Calculated properties

1. NbSiC2 (space group P3m1), (0001) in-plane biaxial strain of -2%: DFT (PBE) lattice constant a 3.147 Å, lattice constant c 16.77 Å, density 5.021 g/cm³, mean distance to the nearest neighbour 1.954 Å, shortest distance from C to its first shell of neighbours 1.893 Å, longest distance from C to its first shell of neighbours 2.161 Å
2. clinoenstatite (MgSiO3) (space group P21/c): DFT (PBE) lattice constant a 9.471 Å, lattice constant b 8.946 Å, lattice constant c 5.238 Å, density 3.083 g/cm³, mean distance to the nearest neighbour 1.709 Å, β of the conventional cell 102.9 °; vs experimental value: a = 9.604, b = 8.81, c = 5.175 Å (293 K, powder X-ray diffraction, on the paper's own axes), density = 3.192 g/cm³ (monoclinic pyroxene (clinoenstatite))
3. NaClF2 (space group R-3m): DFT (PBEsol) lattice constant a 5.123 Å, lattice constant c 8.267 Å, density 2.557 g/cm³, mean distance to the nearest neighbour 1.961 Å
4. TiTaRe2 (space group Pmmm), (010) in-plane biaxial strain of +1%: DFT (PBEsol) lattice constant a 3.153 Å, lattice constant b 4.318 Å, lattice constant c 4.548 Å, density 16.12 g/cm³, mean distance to the nearest neighbour 2.673 Å, shortest distance from Ti to its first shell of neighbours 2.673 Å
5. In6GaAs7 (space group R3m), (0001) in-plane biaxial strain of -0.5%: DFT (PBE) lattice constant a 4.314 Å, lattice constant c 74.55 Å, density 5.320 g/cm³, mean distance to the nearest neighbour 2.630 Å, shortest distance from As to its first shell of neighbours 2.495 Å, longest distance from As to its first shell of neighbours 2.684 Å
6. AuCuSn2 (space group P-3m1), -0.8% biaxial strain in the (0001) plane: DFT (PBE) lattice constant a 4.275 Å, lattice constant c 5.365 Å, density 9.736 g/cm³, mean distance to the nearest neighbour 2.718 Å, shortest distance from Cu to its first shell of neighbours 2.683 Å, longest distance from Cu to its first shell of neighbours 2.753 Å; vs experimental value: unstrained AuCuSn2 (P-3m1): a = 4.26, c = 5.269 Å (single crystal, X-ray diffraction)
7. Co2NiSi6 (space group P-3m1): DFT (PBEsol) lattice constant a 3.782 Å, lattice constant c 9.213 Å, density 5.021 g/cm³, mean distance to the nearest neighbour 2.289 Å
8. PbMgCdSn2S5 (space group Fmm2), I4mm ordered phase, 40% dissimilar pairs: DFT (PBE) lattice constant a 5.758 Å, lattice constant b 5.780 Å, lattice constant c 28.32 Å, density 5.227 g/cm³, mean distance to the nearest neighbour 2.679 Å
9. LaIn2N3 (space group P-3m1): DFT (PBEsol) lattice constant a 3.478 Å, lattice constant c 8.163 Å, density 7.974 g/cm³, mean distance to the nearest neighbour 2.407 Å
10. Cr4GaAlC2 (space group P-6m2), (0001) in-plane biaxial strain of -0.5%: DFT (PBE) lattice constant a 2.838 Å, lattice constant c 12.66 Å, density 6.180 g/cm³, mean distance to the nearest neighbour 2.133 Å, shortest distance from Al to its first shell of neighbours 2.667 Å, longest distance from Al to its first shell of neighbours 2.838 Å
11. CrIr3 (space group Pm-3m): DFT (PBE) lattice constant a 3.815 Å, density 18.79 g/cm³, mean distance to the nearest neighbour 2.698 Å; vs experimental value: a = 3.801 Å (α', ordered Cu3Au type)
12. Bi2O3 (space group P-3m1), at 4.5 GPa: DFT (PBE) lattice constant a 3.854 Å, lattice constant c 5.918 Å, density 10.16 g/cm³, mean distance to the nearest neighbour 2.380 Å, shortest distance from Bi to its first shell of neighbours 2.314 Å, longest distance from Bi to its first shell of neighbours 2.347 Å; vs experimental value: Bi2O3 (α (bismite), P21/c) at ambient pressure: density = 9.371 g/cm³ (X-ray)
13. tetrataenite (NiFe), (001) in-plane biaxial strain of -4.5%: DFT (PBEsol) lattice constant a 2.355 Å, lattice constant c 3.688 Å, density 9.295 g/cm³, mean distance to the nearest neighbour 2.355 Å, shortest distance from Ni to its first shell of neighbours 2.355 Å, longest distance from Ni to its first shell of neighbours 2.485 Å; vs experimental value: unstrained NiFe (P4/mmm): a = 2.533, c = 3.582 Å (diffraction); unstrained NiFe (tetrataenite, P4/mmm): density = 8.275 g/cm³ (calculated from cell)
14. TaNbO5 (space group P21/m): DFT (PBE) lattice constant a 3.950 Å, lattice constant b 3.856 Å, lattice constant c 13.07 Å, density 5.905 g/cm³, mean distance to the nearest neighbour 1.888 Å, β of the conventional cell 90.06 °
15. Mn6RuPtN2 (space group P4/mmm): DFT (PBEsol) (remark: doubtful) lattice constant a 3.783 Å, lattice constant c 7.663 Å, density 9.902 g/cm³, mean distance to the nearest neighbour 2.047 Å
16. Cu2CdSnO4 (space group P-3m1), (0001) in-plane biaxial strain of +2.4%: DFT (PBEsol) lattice constant a 3.493 Å, lattice constant c 11.29 Å, density 5.880 g/cm³, mean distance to the nearest neighbour 1.901 Å, shortest distance from Cu to its first shell of neighbours 1.751 Å, longest distance from Cu to its first shell of neighbours 1.839 Å
17. CuSn4AuBi4 (space group C2), +2.4% biaxial strain in the (001) plane: DFT (PBE) lattice constant a 6.843 Å, lattice constant b 12.96 Å, lattice constant c 6.468 Å, density 9.095 g/cm³, mean distance to the nearest neighbour 2.893 Å, shortest distance from Sn to its first shell of neighbours 2.768 Å
18. RuCo11 (space group Pmm2): DFT (PBE) lattice constant a 2.521 Å, lattice constant b 12.16 Å, lattice constant c 4.368 Å, density 9.294 g/cm³, mean distance to the nearest neighbour 2.475 Å, shortest distance from Co to its first shell of neighbours 2.458 Å
19. Ag5InSn2 (space group Pmm2): DFT (PBE) lattice constant a 4.868 Å, lattice constant b 6.369 Å, lattice constant c 5.309 Å, density 8.994 g/cm³, mean distance to the nearest neighbour 2.989 Å, shortest distance from In to its first shell of neighbours 2.996 Å
20. RbNiPbO4 (space group Pnma): PBE+U lattice constant a 7.839 Å, lattice constant b 6.479 Å, lattice constant c 9.779 Å
21. TiTaSi2 (space group R-3m), (0001) in-plane biaxial strain of -1%: DFT (PBE) lattice constant a 3.566 Å, lattice constant c 18.15 Å, density 7.102 g/cm³, mean distance to the nearest neighbour 2.545 Å, shortest distance from Ta to its first shell of neighbours 2.575 Å, longest distance from Ta to its first shell of neighbours 2.575 Å
22. CrTiZrN3 (space group P3m1): DFT (PBE) lattice constant a 3.096 Å, lattice constant c 7.348 Å, density 6.348 g/cm³, mean distance to the nearest neighbour 2.143 Å
23. Pt2Ni2GeSi3 (space group Pm), -1.6% biaxial strain in the (010) plane: DFT (PBEsol) lattice constant a 5.313 Å, lattice constant b 3.585 Å, lattice constant c 5.708 Å, density 10.15 g/cm³, mean distance to the nearest neighbour 2.365 Å, shortest distance from Ni to its first shell of neighbours 2.350 Å
24. Ti2W5 (space group Fmmm), -1% uniaxial strain along [100]: DFT (PBEsol) lattice constant a 3.115 Å, lattice constant b 4.496 Å, lattice constant c 31.22 Å, density 15.42 g/cm³, mean distance to the nearest neighbour 2.712 Å, shortest distance from Ti to its first shell of neighbours 2.726 Å
25. Cd2PtZn (space group P4/mmm): DFT (PBEsol) lattice constant a 3.485 Å, lattice constant c 5.669 Å, density 11.70 g/cm³, mean distance to the nearest neighbour 2.823 Å, shortest distance from Pt to its first shell of neighbours 2.835 Å, longest distance from Pt to its first shell of neighbours 2.837 Å
26. NaCa2LaTi4O12 (space group P-42m): DFT (PBE) lattice constant a 5.442 Å, lattice constant c 7.849 Å, density 4.469 g/cm³, mean distance to the nearest neighbour 2.065 Å, shortest distance from La to its first shell of neighbours 2.478 Å, longest distance from La to its first shell of neighbours 2.721 Å
27. Ga4Al2N3P3 (space group Cm), (100) in-plane biaxial strain of -3%: DFT (PBEsol) lattice constant a 13.26 Å, lattice constant b 3.402 Å, lattice constant c 8.073 Å, density 4.416 g/cm³, mean distance to the nearest neighbour 2.045 Å, shortest distance from Ga to its first shell of neighbours 1.978 Å
28. Au2InSn (space group P4mm), at 4 GPa: DFT (PBEsol) lattice constant a 3.895 Å, lattice constant c 5.451 Å, density 12.60 g/cm³, mean distance to the nearest neighbour 2.721 Å, mean distance from the Au site to its 10 nearest neighbours 3.049 Å
29. Ta3VO10 (space group Pm), at 5 GPa: DFT (PBEsol) lattice constant a 3.849 Å, lattice constant b 3.758 Å, lattice constant c 12.62 Å, density 6.857 g/cm³, mean distance to the nearest neighbour 1.852 Å, shortest distance from V to its first shell of neighbours 1.607 Å
30. Ga5AlAs6 (space group Cm), (001) in-plane biaxial strain of +1%: DFT (r2SCAN) lattice constant a 15.03 Å, lattice constant b 4.038 Å, lattice constant c 9.494 Å, density 4.949 g/cm³, mean distance to the nearest neighbour 2.457 Å, shortest distance from Ga to its first shell of neighbours 2.449 Å
31. GeSiO4 (space group P-421m), +1% uniaxial strain along [001]: DFT (PBEsol) lattice constant a 4.291 Å, lattice constant c 5.637 Å, density 5.271 g/cm³, mean distance to the nearest neighbour 1.803 Å, shortest distance from O to its first shell of neighbours 1.786 Å, longest distance from O to its first shell of neighbours 1.889 Å
32. LaBiRu2O6 (space group R3): DFT (PBE) lattice constant a 5.766 Å, lattice constant c 13.13 Å, density 8.511 g/cm³, mean distance to the nearest neighbour 2.122 Å